Calculated properties

At the GGA-PBEsol level, Ag5In in P4/mmm, #123 shows a DOS near EF (about ±0.2 eV) of 0.286 states/eV per atom, a ħω_p (directional average) of 8.072 eV, an intraband plasma energy for polarisation parallel to the basal plane of 8.149 eV, an ωp ∥ c of 7.916 eV, a (ρλ)_avg over directions of 9.695 10⁻¹⁶ Ω m² and a (ρλ)_ab of 9.368 10⁻¹⁶ Ω m².
According to r²SCAN, Sr2TlInBr5Cl in P1 has a density of 4.037 g/cc, an average nearest-neighbor distance of 3.033 angstrom, a lattice parameter a of 8.021 angstrom, a lattice parameter b of 8.063 angstrom, a unit-cell parameter c of 8.133 angstrom and an average distance between Br and its 4 nearest neighbours of 3.193 angstrom.
At the PBEsol+DMFT level, TaNb2Au6 in R-3m (at 4 GPa) shows a maximum dynamically screened moment of a d shell in the paramagnetic state of 0.108 μB, a max. d-shell μ_inst of 1.763 μB and a quasiparticle mass enhancement factor m*/mb of 1.079.
According to GW (G0W0 from r²SCAN), Ba2BiNbO6 in C2/m, #12 has a calculated minimum direct band gap of 3.053 eV. In the lab, Ba2BiNbO6 (double perovskite, R-3) shows a smallest direct gap of 3.24 eV (film, UV-vis transmission and reflection).
At the PBEsol+D3 level, Ga2AlP2Sb in P3m1, #156 (at 1.5 GPa) shows a volume per atom of 22.3 Å³/atom.
At the HSE level, FeCu4S4 in I-42m, #121 (at 3 GPa) shows a magnetization M of 0.44 Bohr magnetons per atom.
According to GGA-PBEsol, In2GaTe3 in P-3m1 has a B0 of 49 GPa.
According to r²SCAN, Y2HfP3 in P-3m1 has a formation enthalpy of -1.73 eV atom⁻¹.
According to OFR2, Sc3Bi2Se in Immm has a volume per atom of 24.2 Å³/atom.
According to GGA-PBEsol, Ta2FeCoCu4 in Cmmm, #65 has a formation enthalpy of -0.01 eV atom⁻¹.
According to PBEsol+D3(BJ), InAl3N3P in P3m1 has a DOS near EF (about ±0.2 eV) of 0.073 states/eV per atom.
At the r²SCAN level, TaPd2Ni in P4/mmm, #123 shows a magnetization M of 0.20 Bohr magnetons per atom.